DFT results

Ag2 O7 Sb2 (#12) by HISS → average volume per atom 14.9 Å³/atom
IrTeCl (P3m1) by r2SCAN+D3(BJ) → average volume per atom 23.8 Å³/atom
Ba2Sr2O3 (Cmm2) by vdW-DF-C09 → average volume per atom 27.8 Å³/atom
Mo1 S5 Se3 W3 (#156), +0.8% axial strain in the [112̄0] direction by CHGNet 0.3.0+D3(BJ) (machine-learned potential) → average volume per atom 18.4 Å³/atom
ω-Nb (#191) by rMS-RPBEl → average volume per atom 18.2 Å³/atom; vs observed: Nb (Im-3m): volume 17.98 Å³/atom (diffraction)
Cd2 Nb1 (#191) by HISS+SOC → average volume per atom 19.3 Å³/atom
Ag1 Ba1 Mg1 (#139) by rSCAN → average volume per atom 32.1 Å³/atom
Ba3Hf2PbO9 (P-3m1) by r2SCAN → average volume per atom 14.9 Å³/atom
C4 Ta1 Zr3 (#65) by SCAN+rVV10 → average volume per atom 12.4 Å³/atom
NbRuP (F-43m) by PBEsol → average volume per atom 16.1 Å³/atom
SrAlInSnO6 (R3) by MACE-MPA-0+D3(BJ) (machine-learned potential) → average volume per atom 14.7 Å³/atom
In2AlN3 (P-3m1), at 3 GPa by r2SCAN-L → average volume per atom 11.1 Å³/atom
LaAgMoWO8 (I-4) by PET-OMAD-S (machine-learned potential) → average volume per atom 13.9 Å³/atom
Al2CrN3 (C2/m) by PBEsol → average volume per atom 8.4 Å³/atom
Al3 As2 Ga1 N2 (#35) by HSE06 → average volume per atom 15.8 Å³/atom
Ge2 Mo1 Si2 Ta1 (#38) by r2SCAN+SOC → average volume per atom 14.8 Å³/atom
Ag1 O6 Sb3 (#10) by MACE-MPA-0 (machine-learned potential) → average volume per atom 15.8 Å³/atom
Mg1 Mn4 Sn1 (#216) by r2SCAN+rVV10 → average volume per atom 13.0 Å³/atom
H6 Mg2 Sr1 (#162), under biaxial strain of -0.75% in the (112̄0) plane by PET-MAD-S 1.6 (machine-learned potential) → average volume per atom 12.9 Å³/atom
Au2 La2 O1 S5 (#1) by SevenNet-l3i5+D3(BJ) (machine-learned potential) → average volume per atom 22.0 Å³/atom
C1 Ge7 (#156) by PET-MAD-S 1.6 (machine-learned potential) → average volume per atom 20.1 Å³/atom
CdGeN2 (I-42d), +1.6% biaxial strain in the (001) plane by r2SCAN → average volume per atom 13.2 Å³/atom
RuGaGe (F-43m) by HSE06 → average volume per atom 16.6 Å³/atom
Hf1 Nb1 Si4 W2 (#6) by r2SCAN → average volume per atom 15.1 Å³/atom
Sn2 Te6 Zr1 (#12) by rVV10 → average volume per atom 32.8 Å³/atom
B1 Br3 (#176), under 4 GPa pressure by PET-OMAD-S+D3(BJ) (machine-learned potential) → average volume per atom 22.4 Å³/atom; vs observed: B1 Br3 (P63/m) at ambient pressure: volume 30.65 Å³/atom (diffraction)
CsClF6 (R-3m), +1% uniaxial strain along [11-20] by r2SCAN+rVV10 → average volume per atom 17.0 Å³/atom
Ag1 O3 Se1 (#11), under biaxial strain of +3% in the (001) plane by PBEsol → average volume per atom 12.6 Å³/atom
Ba1 C2 Ir1 Rh1 (#119) by PBEsol → average volume per atom 15.7 Å³/atom
Cu2InGaSe2Te2 (C2), -3% biaxial strain in the (001) plane by r2SCAN+rVV10 → average volume per atom 24.7 Å³/atom
Hf1 Mg2 N4 Zr1 (#10) by r2SCAN → average volume per atom 11.3 Å³/atom
As3 Se2 (#166) by HSE06 (remark: doubtful: it relaxed to a cell whose proportions differ from the given one's by over 8%) → average volume per atom 23.0 Å³/atom